Computed values

Experimentally, MnTe (Fm-3m) has a volume of 26.73 Å³/atom (diffraction). Calculations on MnTe (P63/mmc) with revTPSS yield an atomic volume of 22.9 Å³ per atom.
With mBEEF, we obtain for LiCoN (Pmn21) an atomic volume of 9.1 Å³ per atom.
Experiment gives MoS2 (R3m) a volume of 17.73 Å³/atom (diffraction). With DFT (PBEsol), we obtain for MoS₂ (P4₂/mnm) an atomic volume of 17.9 Å³ per atom.
Calculations on MoCoNi₂Si₅ (Imm2) (-2% biaxial strain in the (100) plane) with DFT (PBEsol) yield an atomic volume of 12.9 Å³ per atom.
With HSE06+D3(BJ), we obtain for ZrSPo (Pnma) (+3% uniaxial strain along [100]) an atomic volume of 26.6 Å³ per atom.
Calculations on Ag₂NiAl₄ (R3̄m) with hybrid DFT (HSE06) yield an atomic volume of 15.9 Å³ per atom.
With SevenNet-l3i5 (machine-learned potential), we obtain for ZrRhGa (P6₃/mmc) an atomic volume of 17.1 Å³ per atom.
As measured, HfCoGa2 (I4mm) has a volume of 15.17 Å³/atom (diffraction). Calculations on HfCoGa₂ (Cmcm) with DFT (PBEsol) yield an atomic volume of 14.7 Å³ per atom.
Calculations on Sc₅Co₄Cu (P4/mmm) with DFT (PBEsol) yield an atomic volume of 14.9 Å³ per atom.
Calculations on C6H4FN3 (Fdd2) with rVV10 yield an atomic volume of 10.4 Å³ per atom.
Calculations on NiCr2SnO6 (R3) (-0.75% biaxial strain in the (11-20) plane) with rigid-ion Morse (force field) yield an atomic volume of 10.4 Å³ per atom.
Calculations on N (P42/mnm) (at 1 GPa) with rVV10 (remark: doubtful: two programs disagree under rVV10) yield an atomic volume of 17.0 Å³ per atom.
With DFT (r2SCAN), we obtain for NbMnAs (P6̄2m) (remark: not the ground state; doubtful) an atomic volume of 15.4 Å³ per atom.
Calculations on SrAu2Al2 (P4/nmm) with HSE12s yield an atomic volume of 21.4 Å³ per atom.
With DFT (PBEsol), we obtain for CsLi₃Ta₄O₁₂ (Im3̄) an atomic volume of 11.5 Å³ per atom.
Experiment gives unstrained CO2 (Pa-3) a volume of 14.82 Å³/atom (150 K, diffraction). With HSE06+D3, we obtain for CO₂-III (-2.4% uniaxial strain along [100]) an atomic volume of 15.0 Å³ per atom.
When unstrained Ti6O (P-31m) is measured, the volume is 15.43 Å³/atom (diffraction). Calculations on Ti₆O (P3̄1m) (-2.4% biaxial strain in the (11-20) plane) with GFN1-xTB (tight binding) yield an atomic volume of 15.5 Å³ per atom.
Calculations on K₂ZrTaN₆ (P4/mmm) (P4/mmm order with 33% unlike pairs) with PET-MAD-S 1.6 (machine-learned potential) yield an atomic volume of 14.9 Å³ per atom.
With CHGNet 0.3.0 (machine-learned potential), we obtain for NaRuBiSbO₆ (R3) (-1.2% biaxial strain in the (0001) plane) an atomic volume of 13.6 Å³ per atom.
Calculations on AlCuSSe (C2/m) with DFT (r2SCAN) yield an atomic volume of 18.2 Å³ per atom.
With DFT (PBEsol), we obtain for MnIr2Zn (R-3m) an atomic volume of 13.3 Å³ per atom.
When C3H5Cl5NNb (Pna21) is measured, the volume is 18.20 Å³/atom (293 K, diffraction). Calculations on C₃H₅Cl₅NNb (Pna2₁) with HSE06+D3(BJ) yield an atomic volume of 17.1 Å³ per atom.
Calculations on Cd₄ZnSe₅ (I4̄) (-1.2% biaxial strain in the (001) plane) with SevenNet-l3i5+D3(BJ) (machine-learned potential) yield an atomic volume of 27.2 Å³ per atom.
Calculations on BaTaP₂ (R3̄m) with DFT (PBEsol) yield an atomic volume of 21.5 Å³ per atom.
Calculations on ScWMo₄ (C2/m) (+1% uniaxial strain along [001]) with DFT (PBEsol) yield an atomic volume of 16.0 Å³ per atom.
With DFT (PBEsol), we obtain for UIrSn₂ (Immm) an atomic volume of 22.3 Å³ per atom.
With DFT (PBEsol), we obtain for Fe2NiAl3 (P4/mmm) an atomic volume of 11.5 Å³ per atom.
With DFT (r2SCAN), we obtain for AsSO (I4/mmm) an atomic volume of 15.0 Å³ per atom.
With HISS, we obtain for MoCo₅Al₂ (R3̄m) (remark: doubtful: the run may have ended in a false, metastable or unconverged electronic or spin state) an atomic volume of 13.3 Å³ per atom.
With PET-OMat-S (machine-learned potential), we obtain for LaCe₂In₂ (Imm2) an atomic volume of 30.4 Å³ per atom.
With PET-OMAD-S (machine-learned potential), we obtain for La₃YSc₂O₆ (C2/m) (+0.5% uniaxial strain along [001]) an atomic volume of 20.0 Å³ per atom.
Calculations on PbCdSn₂S₄ (I4/mmm) with r²SCANh yield an atomic volume of 23.9 Å³ per atom.